When Ge substituting for Ni (site 3 of 3) in Ba6Ni5O15 [R32] (1 in 5) is calculated with sX-LDA (remark: doubtful), the calculated widest gap near the Fermi level is 2.265 eV, the calculated gap between filled and empty levels is 1.770 eV, the net spin moment of the cell is 2 μB and the largest spin moment on one atom is 1.744 μB.
We ran DD-r²SCANH on Sb replacing Mg (Sb_Mg) in MgLaNO [No. 29] (1 in 8) and found that its calculated widest gap near the Fermi level is 1.535 eV, its calculated gap between filled and empty levels is 1.238 eV, its net spin moment of the cell is 1 μB and its largest spin moment on one atom is 0.074 μB.
We ran HSE06 on Bi replacing Se (Bi_Se) (next to 3 Mo) in ordered W0.25Mo0.75SSe [No. 25] (1 in 8) and found that its calculated widest gap near the Fermi level is 0.774 eV, its calculated gap between filled and empty levels is 0.000 eV, its net spin moment of the cell is 1 μB and its largest spin moment on one atom is 0.211 μB.
We ran HSE06 on C replacing O (C_O) in ilmenite cadmium metastannate [No. 148] (1 in 24) and found that its calculated widest gap near the Fermi level is 1.602 eV, its calculated gap between filled and empty levels is 1.602 eV, its net spin moment of the cell is 2 μB and its largest spin moment on one atom is 1.095 μB. Measurements on undoped CdSnO3 (ilmenite, R-3) find a band gap of 3.07 eV.
We ran r2SCAN on gamma-sodium molybdate and found that its calculated widest gap near the Fermi level is 4.567 eV and its calculated gap between filled and empty levels is 4.567 eV. When Na2MoO4 (Fd-3m) is measured, the optical gap is 4.57 eV (absorption edge from [F(R)hv]^2 plot, UV-Vis diffuse reflectance).
We ran MGGAC on a neutral Al vacancy defect (Vac_Al) (site 3 of 6) in ordered Sc0.125In0.125Al0.75N [No. 156] (48-atom cell) and found that its calculated widest gap near the Fermi level is 0.665 eV and its calculated gap between filled and empty levels is 0.216 eV.
We ran HSE06 on I substituting for Se in Ag2CdSnS2Se2 [C2] (1 in 8) and found that its calculated widest gap near the Fermi level is 0.647 eV and its calculated gap between filled and empty levels is 0.000 eV.
We ran HISS on Sb substituting for Sc (site 1 of 2) in Sc2S3 [Fddd] (1 in 16) and found that its calculated widest gap near the Fermi level is 1.946 eV and its calculated gap between filled and empty levels is 1.946 eV. Experimentally, undoped Sc2S3 (Fddd) has a band gap of 2.53 eV (powder, diffuse reflection spectroscopy).
We ran HSE06 on ordered Cd0.25Zn0.75S0.5Se0.5 [No. 115] and found that its calculated widest gap near the Fermi level is 2.341 eV and its calculated gap between filled and empty levels is 2.341 eV.
We ran LDA on LiScF4 [I41/a] and found that its calculated widest gap near the Fermi level is 6.277 eV and its calculated gap between filled and empty levels is 6.277 eV.
We ran evGW0@r²SCAN on cinnabar-type HgSe [P3221] and found that its calculated widest gap near the Fermi level is 1.546 eV and its calculated gap between filled and empty levels is 1.546 eV. Measurements on HgSe (F-43m) find a band gap of 0.0 eV (zero-gap material).
When Hf substituting for In in chalcopyrite AgInS2 [I-42d] (1 in 10) is calculated with HSE06, the calculated widest gap near the Fermi level is 1.571 eV and the calculated gap between filled and empty levels is 0.000 eV. When undoped AgInS2 (chalcopyrite, I-42d) is measured, the band gap is 1.87 eV (direct).